DFT results

Compound; Symmetry; Case; Method; Result; expt.
Sr-Pd-Pt-Al compound Sr₂PdPt₅Al₄; Cmmm, orthorhombic; -; LDA; heat of formation -1.03 eV per atom; -
CrCo2; Cmcm; +2% biaxial strain in the (001) plane, other dimensions held; MEAM (force field); "ΔE vs. the undeformed cell 11.54 meV per atom; mean in-plane stress σ_∥ (positive = tensile) 7.955 GPa"; -
Rb₅AgO₂S; P4/mmm, tetragonal; -; GW (G₀W₀@PBE); computed minimum vertical band gap 2.727 eV; -
BaAgP (barium silver phosphide); P6₃/mmc, hexagonal; -; LDA; cell volume per atom 24.4 Å3/atom; volume 25.76 Å³/atom (diffraction)
LaTlTe2; R-3m; -; MACE-MPA-0 (machine-learned potential); "single-crystal elastic constant C44 15.77 GPa; Poisson's ratio (Voigt–Reuss–Hill average) 0.276; speed of sound (longitudinal, polycrystalline) 2.792 km s⁻¹; transverse wave speed c_T in a polycrystalline solid 1.552 km s⁻¹; Debye temperature from elastic constants 151.9 K"; -
Sc6SnTe4S; C2/m; on the lattice of Sc6GeTe4S; LDA; DOS near E_F (about ±0.4 eV) 0.502 states/eV per atom; -
GePoTe; P21/m; -; rev-vdW-DF2; "ρ 7.543 g/cm3; nearest-neighbor distance averaged over all atoms 2.825 Å; unit-cell parameter a 6.128 Å; unit cell dimension b 4.126 Å; lattice constant c 7.228 Å; cell angle beta (conventional cell) 99.58 degrees"; -
MgZn₄S₃Se₂; R3m, rhombohedral; -; r2SCAN; computed minimum vertical band gap 2.059 eV; -